Relaxed structures from a DFT study of C on W's site in WSe2 (P63/mmc)

They can include metastable forms and reference structures, such as a clean host or a free molecule. Learned potentials proposed many of the starting structures, and made any amorphous part.

A periodic cell (CSe36W17, charge +2), relaxed in r2SCAN+rVV10 with forces of up to 0.35 eV/Å left:
54
Lattice="9.9001 0 0 4.95 8.5737 0 0 0 13.1509" pbc="T T T"
Se 1.768 0.849 1.485
Se 5.099 0.942 1.601
Se 3.277 3.792 1.567
Se 9.871 3.936 1.595
Se 4.917 6.622 1.579
Se 8.239 6.671 1.594
Se 11.599 6.746 1.602
Se 6.644 3.795 1.66
Se 8.706 1.224 2.042
W 3.324 1.833 3.151
W 11.496 4.807 3.206
W 6.507 7.588 3.24
W 4.926 4.712 3.269
W 8.232 4.854 3.339
W 9.917 7.63 3.264
W 6.613 1.932 3.366
W 13.233 7.537 3.354
C 9.69 0.663 3.636
Se 1.424 1.093 4.686
Se 3.209 3.742 4.846
Se 4.904 0.934 4.944
Se 9.821 3.876 4.896
Se 8.184 6.789 4.942
Se 8.26 0.876 5.05
Se 6.581 3.821 4.991
Se 4.947 6.546 5.009
Se 11.517 6.629 4.964
Se 3.297 1.91 8.199
Se 6.601 1.909 8.197
Se 9.909 1.92 8.203
Se 4.95 4.768 8.205
Se 8.257 4.774 8.194
Se 11.544 4.765 8.198
Se 6.599 7.633 8.203
Se 9.899 7.628 8.203
Se 13.205 7.623 8.2
W 1.655 0.965 9.868
W 4.955 0.968 9.858
W 8.264 0.966 9.853
W 3.305 3.819 9.862
W 6.611 3.822 9.854
W 9.902 3.83 9.863
W 4.957 6.682 9.863
W 8.256 6.679 9.859
W 11.556 6.677 9.857
Se 3.303 1.91 11.524
Se 6.609 1.912 11.514
Se 9.896 1.917 11.521
Se 4.953 4.765 11.515
Se 8.249 4.773 11.519
Se 11.548 4.773 11.521
Se 6.601 7.628 11.519
Se 9.903 7.628 11.514
Se 13.2 7.632 11.516

A periodic cell (CSe36W17, charge -2), relaxed in r2SCAN+rVV10 with forces of up to 0.24 eV/Å left:
54
Lattice="9.9001 0 0 4.95 8.5737 0 0 0 13.1509" pbc="T T T"
Se 8.185 0.866 1.469
Se 4.92 0.926 1.587
Se 6.654 3.813 1.623
Se 8.261 6.712 1.64
Se 11.56 6.654 1.618
Se 3.297 3.788 1.671
Se 9.924 3.863 1.657
Se 5.04 6.633 1.652
Se 1.371 1.175 2.029
W 6.588 1.855 3.207
W 13.225 7.589 3.221
W 4.98 4.704 3.3
W 8.272 4.79 3.283
W 11.584 4.813 3.321
W 9.926 7.62 3.299
W 3.389 1.88 3.362
W 6.684 7.58 3.382
C 10.207 0.686 3.603
Se 8.526 1.126 4.601
Se 6.673 3.76 4.915
Se 5.056 0.924 4.996
Se 1.714 0.953 5.017
Se 3.319 3.82 4.976
Se 9.945 3.848 4.96
Se 4.962 6.602 4.97
Se 8.332 6.634 4.994
Se 11.621 6.727 4.962
Se 3.304 1.918 8.221
Se 6.605 1.916 8.226
Se 9.894 1.925 8.225
Se 4.952 4.776 8.217
Se 8.255 4.773 8.215
Se 11.545 4.778 8.213
Se 6.597 7.632 8.221
Se 9.906 7.634 8.224
Se 13.201 7.64 8.222
W 1.654 0.974 9.879
W 4.959 0.972 9.889
W 8.258 0.971 9.895
W 3.304 3.832 9.882
W 6.608 3.83 9.886
W 9.907 3.835 9.888
W 4.953 6.685 9.883
W 8.257 6.682 9.881
W 11.562 6.682 9.887
Se 3.296 1.918 11.547
Se 6.599 7.636 11.541
Se 9.901 7.628 11.547
Se 6.603 1.917 11.56
Se 9.904 1.922 11.553
Se 4.948 4.775 11.55
Se 8.253 4.777 11.555
Se 11.549 4.775 11.556
Se 13.203 7.632 11.556

A periodic cell (CSe36W17, charge -1, atomic moments summing to 0.8 μB), relaxed in r2SCAN+rVV10 with forces of up to 0.24 eV/Å left:
54
Lattice="9.9001 0 0 4.95 8.5737 0 0 0 13.1509" pbc="T T T"
Se 5.053 0.929 1.619
Se 1.781 1.017 1.591
Se 6.604 3.821 1.623
Se 9.84 3.879 1.641
Se 4.908 6.64 1.629
Se 8.19 6.736 1.636
Se 11.484 6.655 1.553
Se 3.239 3.798 1.67
Se 8.463 0.988 1.778
C 9.62 0.428 3.284
W 3.36 1.81 3.288
W 6.641 1.924 3.287
W 4.93 4.731 3.287
W 8.22 4.837 3.286
W 11.464 4.822 3.286
W 13.025 7.531 3.288
W 9.914 7.601 3.287
W 6.549 7.732 3.289
Se 8.471 0.992 4.79
Se 3.239 3.798 4.904
Se 9.84 3.872 4.926
Se 4.908 6.639 4.948
Se 8.192 6.731 4.939
Se 5.056 0.928 4.957
Se 1.789 1.009 4.995
Se 6.605 3.821 4.95
Se 11.484 6.653 5.022
Se 3.307 1.916 8.197
Se 6.609 1.916 8.2
Se 9.907 1.921 8.2
Se 4.95 4.774 8.199
Se 8.253 4.777 8.195
Se 11.549 4.773 8.196
Se 6.599 7.636 8.199
Se 9.9 7.631 8.204
Se 13.203 7.635 8.199
W 1.662 0.97 9.864
W 4.959 0.97 9.864
W 8.263 0.97 9.864
W 3.305 3.824 9.864
W 6.609 3.828 9.863
W 9.905 3.831 9.864
W 4.956 6.684 9.864
W 8.25 6.683 9.864
W 11.558 6.682 9.863
Se 3.306 1.915 11.533
Se 6.609 1.916 11.528
Se 9.907 1.921 11.527
Se 4.951 4.773 11.528
Se 8.252 4.776 11.531
Se 11.55 4.774 11.53
Se 6.599 7.636 11.53
Se 9.9 7.63 11.524
Se 13.203 7.635 11.528

A periodic cell (CSe36W17, charge +1, atomic moments summing to 0.9 μB), relaxed in r2SCAN+rVV10 with forces of up to 0.13 eV/Å left:
54
Lattice="9.9001 0 0 4.95 8.5737 0 0 0 13.1509" pbc="T T T"
Se 1.758 0.905 1.529
Se 4.958 0.923 1.508
Se 8.166 0.916 1.544
Se 4.965 6.703 1.52
Se 3.248 3.829 1.576
Se 6.641 3.853 1.574
Se 8.331 6.582 1.553
Se 11.487 6.574 1.559
Se 9.91 3.123 2.34
W 6.674 7.626 3.14
W 13.123 7.615 3.138
W 3.396 1.919 3.197
W 6.502 1.942 3.199
W 4.937 4.792 3.203
W 9.908 7.613 3.237
W 8.214 4.806 3.338
W 11.582 4.797 3.341
C 9.902 2.173 4.129
Se 8.316 1.094 4.742
Se 1.588 1.083 4.755
Se 4.962 6.766 4.789
Se 4.96 0.946 4.931
Se 3.347 3.829 4.91
Se 6.547 3.84 4.908
Se 8.223 6.763 4.946
Se 11.581 6.755 4.944
Se 9.885 3.911 5.114
Se 3.299 1.895 8.197
Se 6.599 1.897 8.197
Se 9.898 1.893 8.198
Se 4.949 4.76 8.2
Se 8.244 4.762 8.199
Se 11.554 4.76 8.198
Se 6.595 7.616 8.201
Se 9.899 7.616 8.202
Se 13.203 7.618 8.2
W 9.904 3.807 9.85
W 1.654 0.953 9.863
W 4.954 0.952 9.864
W 8.252 0.953 9.864
W 3.303 3.807 9.859
W 6.605 3.809 9.859
W 4.953 6.67 9.865
W 8.252 6.668 9.862
W 11.557 6.668 9.861
Se 3.297 1.899 11.521
Se 6.601 1.901 11.522
Se 9.898 1.906 11.522
Se 4.948 4.755 11.519
Se 8.256 4.752 11.517
Se 11.543 4.752 11.517
Se 6.601 7.617 11.522
Se 9.901 7.61 11.518
Se 13.195 7.618 11.523

A periodic cell (CSe76W37, charge +2), relaxed in r2SCAN+rVV10 with forces of up to 0.33 eV/Å left:
114
Lattice="-11.5501 -8.5737 0 -13.2001 5.7158 0 -6.6001 0 -13.1509" pbc="T T T"
Se -16.41 -7.728 -11.674
Se -14.874 -4.75 -11.605
Se -18.147 -4.629 -11.561
Se -26.357 -1.95 -11.593
Se -16.481 -1.81 -11.563
Se -24.761 0.94 -11.56
Se -19.839 3.772 -11.554
Se -16.515 3.771 -11.552
Se -24.728 -4.782 -11.519
Se -21.407 -4.781 -11.461
Se -23.102 -1.924 -11.536
Se -19.813 -1.868 -11.546
Se -13.172 -1.882 -11.529
Se -9.865 -1.889 -11.515
Se -21.475 0.943 -11.539
Se -18.153 0.968 -11.536
Se -14.818 0.975 -11.523
Se -11.46 0.954 -11.475
Se -19.363 -7.364 -11.082
W -14.868 -6.719 -10.03
W -16.536 -3.729 -9.956
W -26.421 -3.826 -9.889
W -13.22 -3.824 -9.909
W -24.771 -0.966 -9.888
W -21.479 -0.946 -9.868
W -18.156 -0.928 -9.877
W -14.831 -0.928 -9.866
W -23.126 1.887 -9.875
W -19.821 1.88 -9.861
W -16.496 1.907 -9.866
W -18.203 4.702 -9.909
W -23.091 -3.808 -9.848
W -19.797 -3.71 -9.815
W -8.231 -1.058 -9.773
W -11.509 -0.966 -9.84
W -13.168 1.901 -9.841
W -9.894 1.923 -9.747
C -6.83 0.641 -9.487
Se -16.732 -7.497 -8.459
Se -14.922 -4.803 -8.326
Se -18.194 -4.707 -8.281
Se -26.48 -1.909 -8.258
Se -11.596 -4.785 -8.225
Se -9.919 -1.979 -8.153
Se -23.137 -1.897 -8.2
Se -16.496 -1.887 -8.218
Se -13.205 -1.935 -8.214
Se -19.822 -1.818 -8.181
Se -21.486 0.94 -8.201
Se -18.145 0.949 -8.201
Se -14.844 0.965 -8.193
Se -16.531 3.833 -8.212
Se -13.221 3.819 -8.198
Se -21.447 -4.727 -8.145
Se -11.559 0.92 -8.141
Se -8.267 0.864 -8.084
Se -19.775 3.702 -8.127
Se -14.855 -6.663 -4.953
Se -11.547 -6.66 -4.954
Se -23.098 -3.804 -4.953
Se -19.792 -3.802 -4.953
Se -16.5 -3.805 -4.953
Se -13.201 -3.807 -4.954
Se -14.846 -0.947 -4.953
Se -16.498 1.915 -4.951
Se -13.196 1.913 -4.951
Se -9.894 1.909 -4.951
Se -14.85 4.771 -4.954
Se -18.143 -6.657 -4.945
Se -9.899 -3.805 -4.946
Se -8.245 -0.951 -4.944
Se -21.448 -0.945 -4.948
Se -18.146 -0.944 -4.95
Se -11.547 -0.95 -4.947
Se -4.948 -0.942 -4.949
Se -19.798 1.909 -4.943
W -13.198 -7.612 -3.296
W -21.447 -4.755 -3.293
W -18.145 -4.753 -3.286
W -14.849 -4.758 -3.29
W -11.55 -4.758 -3.288
W -8.251 -4.759 -3.283
W -23.097 -1.899 -3.29
W -19.797 -1.9 -3.289
W -16.496 -1.9 -3.29
W -13.199 -1.902 -3.288
W -9.898 -1.9 -3.285
W -6.593 -1.899 -3.284
W -18.144 0.96 -3.287
W -14.847 0.961 -3.292
W -11.546 0.958 -3.29
W -8.244 0.957 -3.286
W -4.947 0.959 -3.283
W -16.497 3.82 -3.288
W -13.199 3.818 -3.292
Se -14.841 -6.662 -1.626
Se -11.551 -6.662 -1.629
Se -23.098 -3.804 -1.633
Se -19.799 -3.804 -1.628
Se -16.494 -3.802 -1.625
Se -13.2 -3.809 -1.627
Se -9.904 -3.804 -1.624
Se -6.597 -3.806 -1.626
Se -21.447 -0.95 -1.626
Se -18.144 -0.947 -1.628
Se -14.848 -0.944 -1.629
Se -11.549 -0.946 -1.627
Se -8.246 -0.947 -1.625
Se -4.944 -0.945 -1.621
Se -16.494 1.915 -1.626
Se -13.198 1.913 -1.631
Se -9.896 1.912 -1.63
Se -6.595 1.915 -1.623
Se -14.846 4.777 -1.629

A periodic cell (CSe36W17, charge -1, atomic moments summing to 0.8 μB), relaxed in r2SCAN+rVV10 with forces of up to 0.27 eV/Å left:
54
Lattice="9.9001 0 0 4.95 8.5737 0 0 0 13.1509" pbc="T T T"
Se 1.766 1 1.49
Se 5.042 0.998 1.619
Se 3.234 3.882 1.636
Se 6.606 3.877 1.644
Se 4.886 6.705 1.622
Se 8.211 6.763 1.63
Se 11.51 6.755 1.576
Se 9.847 3.939 1.659
Se 8.529 1.15 1.908
W 3.318 1.909 3.23
W 6.542 7.746 3.239
W 6.598 1.99 3.33
W 4.918 4.788 3.278
W 8.207 4.892 3.31
W 11.481 4.891 3.279
W 13.071 7.609 3.325
W 9.895 7.671 3.285
C 9.666 0.598 3.419
Se 1.569 1.175 4.763
Se 4.956 1 4.95
Se 8.344 1.008 4.909
Se 3.231 3.855 4.895
Se 9.832 3.943 4.934
Se 4.929 6.682 4.949
Se 8.166 6.823 4.937
Se 6.579 3.894 4.97
Se 11.477 6.718 5.016
Se 3.298 1.914 8.203
Se 6.604 1.915 8.203
Se 9.907 1.92 8.209
Se 4.949 4.772 8.204
Se 8.254 4.777 8.2
Se 11.546 4.772 8.2
Se 6.598 7.637 8.208
Se 9.898 7.631 8.208
Se 13.204 7.631 8.205
W 1.66 0.971 9.874
W 4.958 0.971 9.866
W 8.262 0.97 9.864
W 3.305 3.826 9.866
W 6.61 3.829 9.864
W 9.906 3.832 9.868
W 4.958 6.683 9.868
W 8.252 6.684 9.868
W 11.559 6.682 9.865
Se 3.305 1.916 11.536
Se 6.607 1.915 11.526
Se 9.901 1.919 11.53
Se 4.951 4.77 11.53
Se 8.251 4.774 11.533
Se 11.548 4.775 11.532
Se 6.598 7.632 11.534
Se 9.902 7.631 11.525
Se 13.202 7.634 11.527

A periodic cell (CSe36W17, charge -1, atomic moments summing to 0.8 μB), relaxed in r2SCAN+rVV10 with forces of up to 0.15 eV/Å left:
54
Lattice="9.9001 0 0 4.95 8.5737 0 0 0 13.1509" pbc="T T T"
Se 1.674 0.93 1.461
Se 4.983 0.956 1.601
Se 3.313 3.858 1.63
Se 4.919 6.613 1.622
Se 8.273 6.632 1.614
Se 11.527 6.692 1.639
Se 6.654 3.792 1.733
Se 8.386 0.966 1.842
Se 9.94 3.687 1.827
C 10.091 1.785 2.462
W 3.293 1.937 3.216
W 6.558 7.595 3.21
W 4.947 4.75 3.325
W 11.592 4.819 3.342
W 13.188 7.525 3.344
W 9.861 7.65 3.31
W 6.519 1.863 3.384
W 8.259 4.838 3.393
Se 1.065 1.293 4.266
Se 8.132 0.893 5.023
Se 4.815 0.964 4.988
Se 3.274 3.786 4.972
Se 6.61 3.816 5.003
Se 9.883 3.951 5.036
Se 4.98 6.681 4.979
Se 11.509 6.695 5.009
Se 8.177 6.797 4.973
Se 3.297 1.898 8.202
Se 6.603 1.898 8.192
Se 9.908 1.897 8.192
Se 4.952 4.756 8.199
Se 8.254 4.76 8.196
Se 11.554 4.758 8.198
Se 6.6 7.62 8.203
Se 9.902 7.616 8.2
Se 13.206 7.613 8.196
W 1.655 0.952 9.871
W 4.959 0.953 9.862
W 8.257 0.95 9.854
W 3.306 3.81 9.864
W 6.609 3.807 9.862
W 9.908 3.809 9.856
W 4.956 6.665 9.864
W 8.257 6.666 9.863
W 11.559 6.667 9.862
Se 3.308 1.902 11.527
Se 6.608 1.897 11.527
Se 9.896 1.902 11.523
Se 4.955 4.755 11.528
Se 8.256 4.754 11.525
Se 11.548 4.758 11.527
Se 6.603 7.61 11.526
Se 9.905 7.615 11.524
Se 13.203 7.619 11.526

A periodic cell (CSe76W37, charge +1, atomic moments summing to 0.9 μB), relaxed in r2SCAN+rVV10:
114
Lattice="-11.5501 -8.5737 0 -13.2001 5.7158 0 -6.6001 0 -13.1509" pbc="T T T"
Se -16.449 -7.681 -11.61
Se -24.767 -4.769 -11.565
Se -21.479 -4.779 -11.557
Se -14.883 -4.744 -11.643
Se -18.21 -4.626 -11.608
Se -26.373 -1.918 -11.621
Se -23.128 -1.884 -11.574
Se -13.196 -1.863 -11.557
Se -19.855 -1.83 -11.613
Se -16.516 -1.821 -11.617
Se -24.768 0.985 -11.582
Se -21.498 0.989 -11.567
Se -18.181 0.986 -11.575
Se -14.848 0.966 -11.566
Se -19.858 3.848 -11.559
Se -16.496 3.782 -11.612
Se -9.883 -1.827 -11.527
Se -11.502 0.977 -11.53
Se -19.195 -7.233 -10.782
W -14.853 -6.691 -10.022
W -16.549 -3.746 -10.018
W -26.432 -3.802 -9.926
W -23.132 -3.791 -9.908
W -13.241 -3.801 -9.937
W -19.896 -3.71 -9.943
W -24.789 -0.929 -9.92
W -21.485 -0.918 -9.909
W -18.185 -0.932 -9.928
W -14.874 -0.935 -9.908
W -11.546 -0.915 -9.869
W -23.139 1.937 -9.892
W -19.837 1.923 -9.906
W -16.512 1.916 -9.911
W -13.208 1.91 -9.887
W -18.146 4.689 -9.939
W -8.263 -0.963 -9.8
W -9.949 1.949 -9.798
C -18.372 -6.757 -8.985
Se -16.652 -7.606 -8.389
Se -18.245 -4.839 -8.389
Se -14.937 -4.778 -8.35
Se -11.607 -4.749 -8.252
Se -26.47 -1.89 -8.27
Se -23.15 -1.876 -8.251
Se -16.55 -1.918 -8.269
Se -18.175 0.959 -8.254
Se -21.499 -4.692 -8.217
Se -19.829 -1.858 -8.233
Se -13.235 -1.908 -8.249
Se -9.943 -1.915 -8.175
Se -21.49 0.97 -8.236
Se -14.878 0.959 -8.237
Se -11.607 0.967 -8.167
Se -19.791 3.788 -8.215
Se -16.506 3.814 -8.235
Se -13.241 3.834 -8.245
Se -8.323 0.945 -8.016
Se -18.146 -6.667 -4.961
Se -14.853 -6.669 -4.97
Se -11.546 -6.666 -4.969
Se -23.1 -3.809 -4.964
Se -19.799 -3.81 -4.965
Se -16.5 -3.812 -4.968
Se -13.201 -3.813 -4.968
Se -9.901 -3.811 -4.963
Se -21.451 -0.952 -4.965
Se -18.148 -0.951 -4.968
Se -14.849 -0.951 -4.968
Se -11.551 -0.954 -4.962
Se -8.249 -0.957 -4.958
Se -4.95 -0.952 -4.967
Se -19.801 1.903 -4.964
Se -16.5 1.907 -4.967
Se -13.201 1.909 -4.963
Se -9.903 1.906 -4.956
Se -14.849 4.764 -4.968
W -13.198 -7.619 -3.31
W -21.45 -4.76 -3.298
W -18.148 -4.762 -3.3
W -14.85 -4.766 -3.304
W -11.552 -4.764 -3.301
W -8.251 -4.765 -3.299
W -23.1 -1.905 -3.301
W -19.799 -1.905 -3.304
W -16.499 -1.906 -3.305
W -13.202 -1.908 -3.302
W -9.901 -1.907 -3.299
W -6.596 -1.906 -3.301
W -18.148 0.953 -3.304
W -14.851 0.955 -3.304
W -11.553 0.952 -3.298
W -8.247 0.952 -3.3
W -4.946 0.951 -3.3
W -16.5 3.813 -3.303
W -13.201 3.814 -3.301
Se -14.843 -6.671 -1.64
Se -11.553 -6.67 -1.639
Se -23.1 -3.807 -1.638
Se -19.798 -3.809 -1.639
Se -16.496 -3.81 -1.64
Se -13.202 -3.813 -1.64
Se -9.904 -3.811 -1.637
Se -6.598 -3.812 -1.641
Se -21.449 -0.956 -1.639
Se -18.147 -0.953 -1.644
Se -14.852 -0.951 -1.643
Se -11.552 -0.954 -1.639
Se -8.247 -0.953 -1.639
Se -4.948 -0.952 -1.637
Se -16.5 1.909 -1.64
Se -13.203 1.909 -1.639
Se -9.899 1.903 -1.639
Se -6.595 1.906 -1.638
Se -14.851 4.771 -1.641

A periodic cell (CSe36W17, charge +2), relaxed in HSE06 with forces of up to 0.42 eV/Å left:
54
Lattice="9.9001 0 0 4.95 8.5737 0 0 0 13.1509" pbc="T T T"
Se 1.77 0.847 1.504
Se 5.097 0.941 1.605
Se 3.277 3.792 1.575
Se 9.875 3.947 1.602
Se 4.917 6.619 1.59
Se 8.24 6.672 1.599
Se 11.601 6.752 1.61
Se 6.648 3.792 1.679
Se 8.705 1.22 2.055
W 3.327 1.826 3.15
W 11.494 4.814 3.199
W 6.506 7.583 3.238
W 4.924 4.712 3.27
W 8.241 4.862 3.342
W 9.917 7.634 3.262
W 6.609 1.92 3.367
W 13.233 7.537 3.356
C 9.682 0.662 3.643
Se 1.417 1.089 4.675
Se 3.204 3.74 4.828
Se 4.901 0.931 4.938
Se 9.816 3.882 4.883
Se 8.185 6.794 4.934
Se 8.257 0.871 5.042
Se 6.581 3.819 4.977
Se 4.951 6.544 4.999
Se 11.515 6.628 4.954
Se 3.298 1.911 8.213
Se 6.602 1.91 8.209
Se 9.908 1.919 8.215
Se 4.95 4.767 8.215
Se 8.257 4.774 8.206
Se 11.546 4.766 8.211
Se 6.6 7.631 8.214
Se 9.9 7.63 8.213
Se 13.205 7.623 8.21
W 1.657 0.966 9.867
W 4.957 0.968 9.858
W 8.263 0.966 9.854
W 3.306 3.821 9.862
W 6.613 3.824 9.855
W 9.905 3.83 9.863
W 4.958 6.681 9.861
W 8.258 6.681 9.859
W 11.557 6.679 9.856
Se 3.303 1.911 11.511
Se 6.608 1.913 11.502
Se 9.896 1.916 11.509
Se 4.954 4.766 11.504
Se 8.249 4.773 11.508
Se 11.549 4.774 11.509
Se 6.601 7.628 11.508
Se 9.903 7.629 11.503
Se 13.201 7.631 11.503

A periodic cell (CSe36W17, charge +1, net moment 1 μB), relaxed in HSE06 with forces of up to 0.39 eV/Å left:
54
Lattice="9.9001 0 0 4.95 8.5737 0 0 0 13.1509" pbc="T T T"
Se 1.782 0.845 1.511
Se 5.101 0.94 1.601
Se 3.252 3.786 1.583
Se 9.868 3.941 1.614
Se 4.916 6.62 1.601
Se 8.243 6.67 1.597
Se 11.603 6.757 1.612
Se 6.629 3.797 1.666
Se 8.719 1.218 2.066
W 3.33 1.808 3.146
W 11.468 4.83 3.212
W 6.536 7.57 3.242
W 4.905 4.706 3.267
W 8.212 4.845 3.323
W 9.914 7.631 3.261
W 6.617 1.919 3.356
W 13.231 7.556 3.355
C 9.693 0.674 3.654
Se 1.427 1.064 4.677
Se 3.187 3.729 4.821
Se 4.909 0.933 4.935
Se 9.836 3.916 4.916
Se 8.201 6.769 4.935
Se 8.272 0.894 5.033
Se 6.575 3.832 4.965
Se 4.952 6.543 4.985
Se 11.518 6.644 4.953
Se 3.298 1.912 8.212
Se 6.603 1.911 8.206
Se 9.907 1.917 8.213
Se 4.947 4.767 8.211
Se 8.253 4.774 8.206
Se 11.551 4.769 8.209
Se 6.599 7.632 8.212
Se 9.902 7.628 8.21
Se 13.203 7.624 8.209
W 1.657 0.966 9.865
W 4.958 0.966 9.857
W 8.261 0.966 9.854
W 3.304 3.822 9.862
W 6.609 3.824 9.855
W 9.906 3.827 9.86
W 4.957 6.679 9.859
W 8.256 6.681 9.858
W 11.558 6.68 9.858
Se 3.305 1.911 11.512
Se 6.607 1.912 11.503
Se 9.898 1.915 11.509
Se 4.952 4.766 11.508
Se 8.25 4.772 11.507
Se 11.548 4.773 11.511
Se 6.6 7.627 11.508
Se 9.903 7.629 11.506
Se 13.203 7.631 11.505

A periodic cell (CSe36W17), relaxed in HSE06 with forces of up to 0.31 eV/Å left:
54
Lattice="9.9001 0 0 4.95 8.5737 0 0 0 13.1509" pbc="T T T"
Se 8.179 0.844 1.502
Se 6.674 3.813 1.605
Se 9.95 3.906 1.632
Se 5.031 6.628 1.648
Se 8.239 6.742 1.635
Se 11.57 6.661 1.616
Se 4.879 0.947 1.667
Se 3.306 3.8 1.663
Se 1.262 1.191 2.083
W 6.653 1.873 3.174
W 13.236 7.566 3.237
W 5 4.703 3.291
W 8.34 4.805 3.262
W 11.593 4.809 3.303
W 9.932 7.597 3.29
W 3.305 1.954 3.372
W 6.642 7.568 3.388
C 10.185 0.657 3.677
Se 8.527 1.032 4.681
Se 5.057 0.946 4.911
Se 6.721 3.751 4.877
Se 9.946 3.842 4.883
Se 3.344 3.838 4.979
Se 4.967 6.566 4.979
Se 8.323 6.647 4.981
Se 11.617 6.722 4.96
Se 1.712 0.909 5.055
Se 3.302 1.918 8.231
Se 6.606 1.917 8.236
Se 9.896 1.923 8.237
Se 4.955 4.774 8.235
Se 8.254 4.776 8.232
Se 11.548 4.779 8.23
Se 6.601 7.631 8.234
Se 9.903 7.636 8.235
Se 13.204 7.639 8.234
W 1.654 0.972 9.88
W 4.957 0.972 9.884
W 8.257 0.971 9.892
W 3.304 3.829 9.881
W 6.61 3.828 9.886
W 9.907 3.832 9.886
W 4.957 6.686 9.884
W 8.257 6.686 9.884
W 11.559 6.687 9.883
Se 3.297 1.919 11.532
Se 6.6 1.918 11.539
Se 9.905 1.922 11.538
Se 4.95 4.774 11.533
Se 8.254 4.78 11.538
Se 11.553 4.778 11.535
Se 6.6 7.639 11.534
Se 9.903 7.636 11.534
Se 13.204 7.632 11.537

A periodic cell (CSe36W17, charge -1, net moment 1 μB), relaxed in HSE06 with forces of up to 0.31 eV/Å left:
54
Lattice="9.9001 0 0 4.95 8.5737 0 0 0 13.1509" pbc="T T T"
Se 8.175 0.845 1.488
Se 4.894 0.935 1.634
Se 6.675 3.815 1.626
Se 11.561 6.65 1.629
Se 8.245 6.735 1.645
Se 3.308 3.794 1.671
Se 9.933 3.889 1.655
Se 5.032 6.629 1.655
Se 1.312 1.181 2.066
W 6.617 1.858 3.193
W 13.228 7.572 3.229
W 4.992 4.704 3.297
W 8.313 4.81 3.277
W 11.602 4.801 3.316
W 9.927 7.605 3.298
W 3.343 1.924 3.369
W 6.657 7.575 3.387
C 10.2 0.675 3.647
Se 8.532 1.069 4.636
Se 6.704 3.757 4.889
Se 9.941 3.854 4.921
Se 1.711 0.931 5.036
Se 5.054 0.935 4.952
Se 3.339 3.831 4.976
Se 4.962 6.583 4.971
Se 8.323 6.648 4.986
Se 11.618 6.718 4.954
Se 3.301 1.918 8.23
Se 6.606 1.917 8.235
Se 9.895 1.924 8.234
Se 4.954 4.775 8.231
Se 8.253 4.775 8.229
Se 11.548 4.777 8.226
Se 6.6 7.632 8.232
Se 9.903 7.635 8.233
Se 13.203 7.64 8.231
W 1.653 0.973 9.878
W 4.958 0.971 9.883
W 8.258 0.971 9.891
W 3.304 3.83 9.879
W 6.61 3.829 9.883
W 9.907 3.833 9.885
W 4.956 6.686 9.881
W 8.257 6.685 9.882
W 11.561 6.685 9.881
Se 3.296 1.918 11.53
Se 6.601 1.919 11.539
Se 9.904 1.922 11.537
Se 4.95 4.775 11.532
Se 8.253 4.779 11.538
Se 11.553 4.777 11.535
Se 6.6 7.638 11.53
Se 9.903 7.633 11.532
Se 13.204 7.63 11.537

A periodic cell (CSe36W17, charge -3, net moment 1 μB), relaxed in HSE06 with forces of up to 0.43 eV/Å left:
54
Lattice="9.9001 0 0 4.95 8.5737 0 0 0 13.1509" pbc="T T T"
Se 11.478 6.647 1.538
Se 5.074 0.925 1.611
Se 1.831 1.008 1.57
Se 6.574 3.847 1.618
Se 3.231 3.786 1.696
Se 9.848 3.836 1.656
Se 4.9 6.666 1.65
Se 8.196 6.714 1.675
Se 8.46 1.012 1.813
C 9.581 0.389 3.29
W 3.418 1.806 3.29
W 6.622 1.956 3.286
W 4.916 4.748 3.286
W 8.175 4.782 3.284
W 11.448 4.854 3.287
W 12.983 7.533 3.288
W 9.936 7.602 3.287
W 6.559 7.773 3.29
Se 8.459 1.009 4.764
Se 3.232 3.789 4.88
Se 9.85 3.825 4.907
Se 4.899 6.664 4.928
Se 8.198 6.708 4.899
Se 5.076 0.922 4.964
Se 1.841 1 5.018
Se 6.576 3.847 4.952
Se 11.478 6.645 5.036
Se 3.307 1.917 8.203
Se 6.609 1.919 8.212
Se 9.909 1.923 8.209
Se 4.95 4.777 8.208
Se 8.255 4.777 8.201
Se 11.549 4.771 8.202
Se 6.601 7.635 8.205
Se 9.9 7.634 8.212
Se 13.205 7.635 8.208
W 1.666 0.97 9.862
W 4.958 0.975 9.864
W 8.265 0.969 9.863
W 3.305 3.825 9.863
W 6.612 3.833 9.863
W 9.906 3.835 9.865
W 4.958 6.687 9.864
W 8.251 6.682 9.864
W 11.56 6.679 9.862
Se 3.305 1.916 11.525
Se 6.61 1.919 11.515
Se 9.909 1.92 11.517
Se 4.951 4.775 11.519
Se 8.254 4.777 11.527
Se 11.55 4.773 11.524
Se 6.602 7.637 11.522
Se 9.902 7.632 11.514
Se 13.202 7.633 11.518

A periodic cell (CSe36W17, charge -4), relaxed in HSE06 with forces of up to 0.42 eV/Å left:
54
Lattice="9.9001 0 0 4.95 8.5737 0 0 0 13.1509" pbc="T T T"
Se 11.473 6.634 1.527
Se 5.062 0.92 1.599
Se 1.822 1.023 1.565
Se 9.853 3.829 1.649
Se 6.58 3.852 1.612
Se 4.899 6.675 1.645
Se 3.246 3.789 1.69
Se 8.192 6.723 1.673
Se 8.448 1.006 1.813
C 9.561 0.363 3.287
W 3.432 1.823 3.29
W 6.601 1.948 3.283
W 4.925 4.757 3.283
W 8.188 4.787 3.277
W 11.47 4.85 3.285
W 12.964 7.522 3.285
W 9.939 7.597 3.285
W 6.554 7.793 3.288
Se 8.446 1.004 4.759
Se 3.247 3.794 4.881
Se 9.857 3.807 4.893
Se 6.586 3.851 4.947
Se 4.899 6.673 4.927
Se 8.196 6.712 4.893
Se 5.067 0.916 4.973
Se 1.848 1.001 5.042
Se 11.475 6.631 5.041
Se 3.3 1.916 8.194
Se 6.612 1.925 8.213
Se 9.907 1.927 8.213
Se 4.952 4.781 8.205
Se 8.254 4.782 8.201
Se 11.551 4.763 8.196
Se 6.603 7.627 8.202
Se 9.905 7.64 8.22
Se 13.207 7.635 8.208
W 1.67 0.965 9.863
W 4.948 0.998 9.867
W 8.262 0.966 9.865
W 3.301 3.816 9.865
W 6.612 3.836 9.865
W 9.905 3.844 9.868
W 4.959 6.688 9.869
W 8.249 6.68 9.868
W 11.573 6.657 9.862
Se 3.299 1.915 11.538
Se 6.615 1.923 11.519
Se 9.909 1.921 11.517
Se 4.954 4.777 11.528
Se 8.248 4.782 11.538
Se 11.553 4.768 11.535
Se 6.605 7.637 11.529
Se 9.909 7.638 11.511
Se 13.202 7.633 11.523
